Calculated properties

When AsLi<sub>3</sub>O<sub>4</sub> [Pmn2<sub>1</sub>, No. 31] is calculated with DFT-LDA, the electron effective mass m* is 0.60 m_0.

We ran DFT (PBEsol) on LaScO3 [Pnma] (on the lattice of LaLuO3) and found that its electron effective mass m* is 1.41 m_0.

When zinc-blende Si<sub>0.5</sub>Sn<sub>0.5</sub> (-1% strain applied along the [111] axis) is calculated with DFT (PBE) (remark: doubtful: the gap is so narrow that the bands may be inverted), the electron effective mass m* is 0.13 m_0.

When Li<sub>5</sub>O<sub>5</sub>Ta [C2/m, No. 12] (-1.6% strain applied along the [100] axis) is calculated with optB88-vdW, the electron effective mass m* is 0.97 m_0.

When CdI2-type HfS<sub>2</sub> (+1% strain applied along the [1-100] axis) is calculated with DFT-LDA (remark: doubtful), the electron effective mass m* is 0.53 m_0.

When ordered In<sub>0.75</sub>Ga<sub>0.25</sub>Se [P3m1, No. 156] (+2% axial strain along [11-20] at fixed cross-section) is calculated with PBE+D3(BJ) (remark: doubtful: the gap is so narrow that the bands may be inverted), the electron effective mass m* is 0.06 m_0.

We ran DFT (PBE) on MgTe<sub>3</sub>Zn<sub>2</sub> [Imm2, No. 44] (+3% biaxial strain parallel to (001), zero out-of-plane strain) and found that its electron effective mass m* is 0.10 m_0.

We ran DFT (PBEsol) on Cs<sub>2</sub>I<sub>6</sub>KSb [Fm-3m, No. 225] and found that its electron effective mass m* is 0.36 m_0.

In the lab, CuInS2 (I-42d) shows an electron mass of 0.16 m_e. We ran DFT (PBE) on CuInS<sub>2</sub> [P6<sub>3</sub>/mmc, No. 194] and found that its electron effective mass m* is 0.20 m_0.

We ran PBE+D3(BJ) on Al<sub>4</sub>As<sub>3</sub>InP<sub>2</sub> [R3m, No. 160] (-1% strain applied along the [0001] axis) and found that its electron effective mass m* is 0.36 m_0.

We ran DFT-LDA on Li2ZrF6 [P-31m] (+1% biaxial strain in the (0001) plane, other dimensions held) (remark: doubtful) and found that its electron effective mass m* is 4.34 m_0.

We ran SCAN on AsB<sub>3</sub>Sb<sub>2</sub> [Imm2, No. 44] and found that its electron effective mass m* is 0.30 m_0.